## CsCl-type AlRh, uniaxial strain ∥ [110]: +2%
r2SCAN meta-GGA results
volume: 13.3 Å³ per atom

## Li2CdIn (F-43m)
HSE06 hybrid DFT results
volume: 19.2 Å³ per atom

## monoclinic Na6AsPS8 (No. 6)
AM05 results
volume: 27.2 Å³ per atom

## β-MoZnO4
LC-ωPBE results
volume: 10.9 Å³ per atom
measured: MoZnO4 (P-1): volume = 14.27 Å³/atom (diffraction)